{"compound": "trigonal SSeTeZn3", "space_group": "P3m1, no. 156", "system": "Sb(Se) defect, on 1 of 4 sublattice sites", "method": "PBE", "lattice constant a [Å]": 4.106, "lattice constant c [Å]": 10.18, "mean distance from the doped site to its 4 nearest neighbours [Å]": 2.579, "change in volume per atom [%]": 1.879}
{"compound": "WSSe", "system": "neutral W vacancy in a sheet, 36-atom cell", "method": "GFN1-xTB (tight binding)", "computed widest gap near the Fermi level [eV]": 1.016, "computed gap between filled and empty levels [eV]": 0.457}
{"compound": "orthorhombic hafnium titanium niobium nitride HfTi2Nb3N6", "space_group": "Pmm2, no. 25", "method": "PBE", "density of states within about 0.4 eV of the Fermi level [states/eV per atom]": 0.410}
{"compound": "rhombohedral scandium lanthanum iron oxide ScLa2FeO6", "space_group": "R-3, no. 148", "method": "AM05+U", "remark": "not the ground state", "hole mass (harmonic mean over directions) [m_e]": 1.118, "largest spin moment on one atom [μB]": 4.278}
{"compound": "ordered SnS1.25Te0.75", "system": "two-dimensional crystal", "method": "PBE", "mean distance to the nearest neighbour [Å]": 2.687, "height between the outermost atoms [Å]": 3.910, "lattice constant a [Å]": 3.777, "lattice constant b [Å]": 13.49, "mean distance from Te to its 3 nearest neighbours [Å]": 2.941}
{"compound": "LaAu", "space_group": "Cmcm", "system": "(010) surface, 22.7 Å film", "method": "LDA", "work function [eV]": 2.97}
{"compound": "rhombohedral AgC2N2Rb", "space_group": "R-3, no. 148", "method": "PBE", "computed band gap [eV]": 3.40}
{"compound": "rhombohedral ordered In0.5Ga1.5O3", "space_group": "R3, no. 146", "method": "LDA", "computed band gap [eV]": 2.04, "measured": "In0.5Ga1.5O3 (alloy): band gap = 4.55 eV (PLD film)"}
{"compound": "orthorhombic hafnium zirconium nitride Hf5Zr2N7", "space_group": "Immm, no. 71", "method": "PET-OMat-S (machine-learned potential)", "shear modulus (Hill average) [GPa]": 134.1, "Young's modulus (Hill average) [GPa]": 341.0, "Poisson's ratio (Hill average)": 0.271}
{"compound": "orthorhombic Au-In-Sn compound Au2InSn", "space_group": "Pmn2_1, no. 31", "system": "(100) surface plane, 6.1 Å thin film", "method": "PBE", "work function [eV]": 4.15}
{"compound": "WS2", "space_group": "P63/mmc", "method": "rev-vdW-DF2", "hole mass (harmonic mean over directions) [m_e]": 0.626, "measured": "WS2 (single layer, P63/mmc): hole mass = 0.39 m_e (monolayer, film, 300 K, parabolic fit of ARPES bands)"}
{"compound": "indium antimonide InSb", "system": "(110) surface plane, 4.7 Å thin film", "method": "HSE06+D3(BJ)", "ionization energy [eV]": 5.21, "measured": "ionisation energy = 4.77 eV (single crystal, (110) face, photoelectric threshold)"}
{"compound": "CsRb3Au4", "space_group": "Im-3m", "method": "LDA", "shear modulus (Hill average) [GPa]": 9.30, "Young's modulus (Hill average) [GPa]": 24.48, "highest zone-centre vibration of the computed cell [cm⁻¹]": 92.85, "energy of mixing from CsAu and RbAu in the Pm-3m structure [meV/atom]": 5.537, "Poisson's ratio (Hill average)": 0.317, "longitudinal speed of sound in a polycrystal [km/s]": 2.091}
{"compound": "half-Heusler NiMnSb", "space_group": "F-43m", "method": "PBE", "density of states within about 0.4 eV of the Fermi level [states/eV per atom]": 0.297, "spin polarisation near the Fermi level [%]": 68.62, "largest spin moment on one atom [μB]": 3.687, "measured": "ordered moment = 3.85 μB (half-Heusler, for Mn, spin moment only, XMCD sum rules)"}
{"compound": "orthorhombic zirconium tantalum molybdenum silicide Zr3Ta3Mo2Si4", "space_group": "Amm2, no. 38", "system": "Mn(Mo) defect (next to 1 Mo, 4 Si, 6 Ta and 4 Zr), on 1 of 4 sublattice sites", "method": "SCAN", "density of states within about 0.4 eV of the Fermi level [states/eV per atom]": 0.561, "spin polarisation near the Fermi level [%]": -4.83, "net spin moment of the cell [μB]": 3.317, "largest spin moment on one atom [μB]": 3.498}
{"compound": "HfZrCu2Si4", "space_group": "P4mm", "method": "PBE", "remark": "doubtful", "density of states within about 0.4 eV of the Fermi level [states/eV per atom]": 0.349}
{"compound": "TaNbS4", "space_group": "Cm", "system": "sheet, 1 layer", "method": "PW91", "work function [eV]": 6.15}
{"compound": "low quartz (O2Si)", "system": "Al(Si) defect, on 1 of 9 sublattice sites", "method": "LDA", "net spin moment of the cell [μB]": 1, "largest spin moment on one atom [μB]": 0.112}
{"compound": "PtGa4", "space_group": "Ccce", "system": "(110) surface, 5.0 Å film", "method": "rev-vdW-DF2", "remark": "doubtful", "density of states within about 0.2 eV of the Fermi level [states/eV per atom]": 0.386}
{"compound": "tin platinum sulfide SnPt2S6", "system": "Br(S) defect (next to 1 Pt and 2 Sn) in a sheet, on 1 of 18 sublattice sites", "method": "r2SCAN", "computed widest gap near the Fermi level [eV]": 0.968, "computed gap between filled and empty levels [eV]": 0.708}
{"compound": "trigonal lithium copper chloride LiCuCl2", "space_group": "P3m1, no. 156", "system": "(11-20) surface plane, 7.8 Å thin film", "method": "PBE+D3", "computed band gap [eV]": 2.40}
{"compound": "monoclinic titanium niobium silicide TiNbSi4", "space_group": "P2_1/m, no. 11", "method": "SevenNet-0 (machine-learned potential)", "bulk modulus [GPa]": 147}
{"compound": "trigonal ordered Cd0.125Hg0.125Zn0.75S", "space_group": "P3m1, no. 156", "system": "neutral V(S) defect (site 1 of 8), calculated in a cell of 48 atoms", "method": "PBEsol", "mean outward shift of the defect site's first shell of neighbours [Å]": -0.375, "largest shift of a host atom [Å]": 0.533}
{"compound": "trigonal NPPbZn", "space_group": "P3m1, no. 156", "system": "(11-20) surface plane, 7.5 Å thin film", "method": "SevenNet-l3i5 (machine-learned potential)", "surface energy [J/m2]": 0.38}